DFT results

compound & symmetry & theory & result & expt. \\
\hline
orthorhombic AgTlTe & Pnma, no. 62 & optB88-vdW & formation energy from the elements -0.21 eV per atom & formation enthalpy = -63.59 kJ/mol (298 K, EMF) \\
trigonal ZrSi3C2Ge2 & P3m1, no. 156 & PET-MAD-S 1.6 (machine-learned potential) & single-crystal elastic constant C44 19.72 GPa & - \\